Calculated properties

crystal  symmetry  system  theory  remark  result  measured
InScGe$_{2}$O$_{7}$  C2, no. 5  -  DFT-LDA  -  computed minimum direct band gap 2.949 eV  -
NbCu$_{2}$  P6/mmm, no. 191  using the NbAu$_{2}$ cell parameters  HISS+SOC  -  DOS near E$_{F}$ (about ±0.2 eV) 0.244 states/eV per atom; average electron speed at the Fermi level 5.337 10⁵ m/s  -
Sr2TiSnO6  I4/m  -  PET-OMat-S (machine-learned potential)  -  lowest Γ-point phonon frequency excluding acoustic modes (imaginary reported as negative) -45.19 cm-1  -
TiRuAl$_{2}$  F$\bar{4}$3m, no. 216  -  r2SCAN meta-GGA  -  lowest Γ-point phonon frequency excluding acoustic modes (imaginary reported as negative) 193.8 cm-1; average lattice thermal conductivity at 300 K 14.73 W/m-K; average κ$_{L}$ at 300 K (isotopically pure) 15.19 W/m-K  -
NiGeO$_{3}$  R3c, no. 161  -  DFT (PBEsol)  not the ground state  total magnetic moment per atom 0.40 Bohr magnetons per atom  -
pyrite FeS$_{2}$  -  10 GPa  HSE06 hybrid DFT  -  computed band-gap energy 2.14 eV  -
ordered Mg$_{0.25}$Cd$_{0.25}$Zn$_{0.5}$Te  P3m1, no. 156  -  HSE06 hybrid DFT  -  computed minimum direct band gap 1.824 eV  -
NiAl  P6/mmm, no. 191  -  SCAN  -  cell volume per atom 13.5 A^3/atom  NiAl (Pm-3m): volume 11.96 Å³/atom (diffraction)
HfSTe  P6$_{3}$mc, no. 186  -  DFT-LDA  -  DOS near E$_{F}$ (about ±0.2 eV) 0.295 states/eV per atom  -
Y$_{3}$GaO  Pm$\bar{3}$m, no. 221  -  DFT (PBEsol)  -  compression modulus 93 GPa  -
KRb2F3  I4/mmm  -  DFT (PBEsol)  without LO-TO splitting  highest Γ-point phonon frequency 252 cm-1  -
NaAu  Fm$\bar{3}$m, no. 225  -  HSE06 hybrid DFT  -  computed band-gap energy 1.35 eV  -
hcp Ag  -  +1% (11$\bar{2}$0) biaxial strain  PET-OMat-S (machine-learned potential)  without LO-TO splitting  highest Γ-point phonon frequency 147 cm-1  -
Li$_{3}$VS$_{3}$Se  R3m, no. 160  -  r2SCAN+SOC  doubtful  hole effective mass (harmonic mean over directions) 1.879 m_e  -
ZrPSe  Immm, no. 71  -  optPBE-vdW  -  cell volume per atom 19.7 A^3/atom  -
In$_{3}$S$_{2}$  R$\bar{3}$m, no. 166  using the Sc$_{3}$S$_{2}$ cell parameters  r2SCAN meta-GGA  without LO-TO splitting  highest Γ-point phonon frequency 219 cm-1  -